| Crystal | Space group | Case | Theory | V/N [Å^3/atom] | lab value |
|---|---|---|---|---|---|
| TeMoO6 | Pm | - | rVV10 | 12.5 | - |
| Sc2AlGaN4 | P3m1 | - | PET-OMat-S (machine-learned potential) | 12.9 | - |
| cubic HfO2 | Fm-3m | - | DFT-LDA | 10.4 | volume = 11.15 Å³/atom (diffraction) |
| Na$_{3}$In$_{3}$P$_{2}$ | Pmmm, orthorhombic | - | MACE-MPA-0 (machine-learned potential) | 32.3 | - |
| BaCO3 | R32 | - | DFT-LDA | 16.2 | BaCO3 (Pnma): volume = 15.19 Å³/atom (diffraction) |
| gallium mononitride | - | - | rSCAN | 11.7 | volume = 11.52 Å³/atom (diffraction) |
| Nb$_{5}$Pt$_{3}$Si$_{8}$ | Pm, monoclinic | - | r2SCAN meta-GGA | 15.2 | - |
| alpha-germanium(II) telluride | - | - | PET-OMAD-S (machine-learned potential) | 26.1 | GeTe (Fm-3m): volume = 26.81 Å³/atom (diffraction) |
| rock-salt hafnium(IV) carbide | Fm-3m, cubic | - | r2SCAN meta-GGA | 12.4 | - |
| HfTiZr2O8 | P-42m | - | PET-MAD-S 1.6 (machine-learned potential) | 10.8 | - |
| SnWS$_{4}$ | P-6m2, hexagonal | - | rVV10 | 20.8 | - |
| CuZnO$_{2}$ | P3m1, trigonal | - | DFT (PBE) | 12.0 | - |
| Ge$_{3}$Si$_{5}$ | Amm2, orthorhombic | biaxial ε$_{∥}$ = +1%, (100) plane | GFN1-xTB (tight binding) | 23.1 | - |
| Ga$_{3}$Al$_{2}$N$_{5}$ | R3m, rhombohedral | - | r2SCAN meta-GGA | 11.0 | - |
| MgZn5Se3Te3 | P3m1 | - | DFT (PBEsol) | 25.8 | - |
| AlNaCs2Cl6 | #225 | - | PET-OMat-S+D3(BJ) (machine-learned potential) | 27.0 | - |